DFT results

tetragonal Sc5In2N7 in I4/mmm by DFT (PBE) (remark: doubtful: the gap is so narrow that the bands may be inverted) => harmonic mean of the directional hole effective masses 0.376 m_e
griceite (LiF) by GW (G0W0 from PBEsol) => theoretical energy gap 13.74 eV; vs experiment: band gap 13.6 eV (direct, at zone centre)
orthorhombic Ni2InBi in Immm, on the lattice of Ni2InSb by DFT (PBE) => density of states N(E) averaged over approximately EF ± 0.2 eV 0.569 states/eV per atom, mean carrier speed at the Fermi energy 5.365 10⁵ m/s
monoclinic Cd5ZnTe6 in C2/m by r2SCAN meta-GGA => heat of formation -0.37 eV/atom
orthorhombic ZrTiO4 in Cmmm, +1% biaxial strain in the (001) plane by DFT-LDA => theoretical direct gap Eg,dir 2.189 eV; vs experiment: unstrained ZrTiO4 (alloy, Pbcn): band gap 3.65 eV (diffuse reflectance at room temperature)
rock-salt ZnO in Fm-3m, -1.6% biaxial strain in the (001) plane by rigid-ion Morse (force field) => volume per atom 8.9 A^3/atom; vs experiment: unstrained ZnO (P63mc): volume 11.90 Å³/atom (298 K, diffraction)
orthorhombic Cd2SeSO8 in Amm2, +1.6% biaxial strain in the (001) plane by DFT (PBE) => harmonic mean of the directional hole effective masses 1.892 m_e, E(ε) − E(0) 2.197 meV per atom, average in-plane stress (tensile positive) 1.686 GPa
orthorhombic SnGeSi2O8 in Pmmm, +2.25% shear strain between [100] and [001] by DFT (PBEsol) => theoretical direct gap Eg,dir 1.760 eV
tetragonal PbSrTi2O6 in P4/mmm, on the lattice of PbCaTi2O6 by mBJ => harmonic mean of the directional hole effective masses 0.579 m_e
defect chalcopyrite HgAl2Te4 by mBJ => theoretical direct gap Eg,dir 1.774 eV
K5NaS3 in P-62m by DFT (PBE) => ρ_calc 1.719 g/cm³, mean NN distance 2.985 angstrom, lattice parameter a 8.659 angstrom, cell parameter along the c axis 4.681 angstrom, first-shell ⟨d⟩ at the S site 2.638 angstrom
D023 HfAl3 in I4/mmm, +2.25% biaxial strain in the (100) plane, other dimensions held by r2SCAN meta-GGA => mean NN distance 2.842 angstrom, min. Al–1NN distance 2.841 angstrom, first-shell Al bond distance (max.) 3.049 angstrom